Crystal  Symmetry  Case  expt.  Method  Remark  Result
potassium rhodium oxide KRhO2  P63/mmc  -  -  r2SCAN  -  volume 13 Å³ per atom
ScCdPt4  F-43m  -  -  mBEEF  -  volume 17 Å³ per atom
Ta-Nb-W-Ru compound TaNb2W2Ru  Cmmm  -  -  r2SCAN+SOC  -  volume 16 Å³ per atom
CsZnSbBr4Cl2  C2  -  -  SCAN+rVV10  -  energy of formation -1.3 eV per atom
Cs2Li2ThO4  C2/m  on the lattice of Rb2Li2ThO4  -  r2SCAN  -  lowest optical phonon at the zone centre (negative if imaginary) 41.95 cm⁻¹; mean electronic relative permittivity 3.458; long-wavelength refractive index (mean over directions) 1.859
scandium indium aluminum nitride ScInAlN3  P3m1  uniaxial [1-100] strain of -2.25%  -  HSE06  -  calculated band gap 2.8 eV
potassium sodium arsenide KNa2As  Fm-3m  -  -  SevenNet-l3i5+D3(BJ) (machine-learned potential)  -  lowest optical phonon at the zone centre (negative if imaginary) 106.1 cm⁻¹
trilithium arsenide  Fm-3m  -  Li3As (P63/mmc): volume = 16.27 Å³/atom (diffraction)  PBEsol  -  volume 14 Å³ per atom
Hf-V-W compound Hf2VW  Fm-3m  using the Nb2VW cell parameters  -  r2SCAN  -  net moment 0.7 μB per atom
VWSe2Te2  P3m1  -  -  HISS  -  net moment 0.2 μB per atom
NaGeP  P3m1  -  -  LDA  -  lowest optical phonon at the zone centre (negative if imaginary) 104.9 cm⁻¹
Fr4CuBr3  Cmmm  -  -  PET-MAD-S 1.6+D3(BJ) (machine-learned potential)  doubtful: it relaxed to a cell whose proportions differ from the given one's by over 8%  energy of formation -1.4 eV per atom